Calculated properties

Task: estimate the DFT-PBEsol result for Li2GeO3 (Cmc21, no. 36).
Answer: elastic constant C33 127 GPa, elastic constant C44 51.4 GPa and elastic constant C66 35.2 GPa

Q: What does DFT-PBEsol give for CsCl-type LaAg (Pm-3m)?
A: The mean atomic volume is 26.4 A^3/atom.
In experiments on it, the volume is 26.58 Å³/atom (diffraction).

Q: What does BLYP give for Cu2CoSnS4 (I-42m, no. 121)?
A: The local spin moment on Co is 2.02 μB.

Task: estimate the r2SCAN0 result for A15 V3Ga (remark: in its own antiferromagnetic order).
Answer: magnetic moment 0.00 μB per atom

Task: estimate the vdW-DF-cx result for YNiAl (P-62m, no. 189).
Answer: mean atomic volume 17.7 A^3/atom

Task: estimate the HSE06+D3 result for rocksalt RbBr (Fm-3m, no. 225).
Answer: ΔEf -1.97 eV atom⁻¹
Experimentally, it has a formation enthalpy of -395 kJ/mol (298 K).

Q: What does AM05 give for sillenite-type Bi12SiO20?
A: The elastic constant C33 is 114 GPa, the elastic constant C44 is 22.7 GPa and the elastic constant C66 is 22.7 GPa.
In experiments on it, the C44 is 24.7 GPa.

Task: estimate the DFT (LDA) result for CuAl2-type Zr2Ni.
Answer: isotropic modulus of rigidity 26.3 GPa, E (polycrystalline average) 74.3 GPa, effective isotropic Poisson ratio 0.411, elastic constant C11 190 GPa, elastic constant C12 140 GPa and elastic constant C13 103 GPa
In the lab, Zr2Ni (I4/mcm) shows a C11 of 154.77 GPa (single crystal, 293 K), a C12 of 134 GPa (CuAl2 (C16) type) and a C13 of 85.7 GPa (single crystal, 293 K). In the lab, Zr2Ni (I4/mcm) shows a Young's modulus of 76.82 GPa (polycrystal, film, nanoindentation).

Task: estimate the vdW-DF-cx result for CuInTe2 (I-42d).
Answer: isotropic modulus of rigidity 19.1 GPa, E (polycrystalline average) 50.6 GPa, effective isotropic Poisson ratio 0.327, elastic constant C11 64.5 GPa, elastic constant C12 41.7 GPa and elastic constant C13 40.8 GPa
Experiment gives it a Young's modulus of 64 GPa (chalcopyrite, ultrasound) and a Poisson's ratio of 0.313.

Q: What does CAM-B3LYP give for Magnéli phase V4O7 (r2SCAN+U relaxed structure)?
A: The calculated E_gap is 4.94 eV.
Experiment gives V4O7 (P-1) a band gap of 0.15 eV.

Task: estimate the BEEF-vdW result for A15 V3Ir.
Answer: mean atomic volume 13.7 A^3/atom
Experimentally, it has a volume of 13.70 Å³/atom (diffraction).

Task: estimate the r2SCAN0 result for NiB (Cmcm).
Answer: unit-cell edge length a 2.855 Å, b-axis length 7.292 Å and length of lattice vector c 2.963 Å
In experiments on it, a = 2.93 Å (oC8, on the paper's own axes).

Q: What does LAK give for LaCuOSe (P4/nmm, no. 129)?
A: The unit-cell edge length a is 4.102 Å and the length of lattice vector c is 9.047 Å.
In the lab, it shows a = 4.067, c = 8.797 Å (diffraction).

Q: What does PBE+D3 give for BaCoF4 (Cmc21) (remark: in its own antiferromagnetic order)?
A: The magnetic moment is 0.00 μB per atom.

Task: estimate the BLYP result for layered LiVO2 (R-3m) (remark: in its own antiferromagnetic order).
Answer: magnetic moment 0.00 μB per atom

Q: What does B3LYP give for SiI4 (Pa-3) (remark: it relaxed far from the starting structure)?
A: The unit-cell edge length a is 20.001 Å.
In experiments on SiI4 (Pa-3), a = 12.01 Å (cubic).

Q: What does r2SCAN0 give for GdRh2Si2 (I4/mmm)?
A: The mean atomic volume is 16.2 A^3/atom.

Task: estimate the LAK result for Fe2P-type Pd2Ge.
Answer: mean atomic volume 16.0 A^3/atom

Q: What does r2SCAN0 give for wulfenite (PbMoO4) (at the r2SCAN geometry)?
A: The calculated minimum vertical gap between the valence and conduction bands is 4.83 eV.

Task: estimate the DFT-PBEsol result for Bi2O2Se (I4/mmm, no. 139) (remark: of the electrons alone, at long wavelengths).
Answer: index of refraction 3.59 and double refraction 0.518

Q: What does DFT-PBE give for bismoclite (BiOCl)?
A: The ΔEf is -1.25 eV atom⁻¹.
Measurements on it find a formation enthalpy of -369 kJ/mol (tetragonal).

Task: estimate the BLYP result for rocksalt CaSe.
Answer: ε(0) 13.6
Measurements on it find a static permittivity of 7.8.

Task: estimate the SCAN result for AuCu3-type LuPt3.
Answer: unit-cell edge length a 4.018 Å
Measurements on it find a = 4.027 Å (diffraction).

Q: What does HSEsol give for bixbyite Sc2O3?
A: The unit-cell edge length a is 9.752 Å.
Experiment gives it a = 9.845 Å (cubic).